Calculated properties

| Crystal | Space group | System | Method | Computed electronic band gap [eV] | experimental value |
|---|---|---|---|---|---|
| Ge5Si2C | P3m1, #156 | - | GFN1-xTB (tight binding) | 0.00 | - |
| Cd3ZnS3Te | R3m | - | HISS | 2.15 | - |
| Mg3Mn2HgSe6 | P3m1, #156 | using the Mg3Mn2HgS6 cell parameters | PBEsol | 0.00 | - |
| GaAl3N4 | Amm2, #38 | under uniaxial strain of +2% in the [100] direction | GW (G₀W₀@HSE06) | 4.90 | GaAl3N4 (alloy, P63mc): band gap 5.2 eV (film, doped, 295 K, photoluminescence) |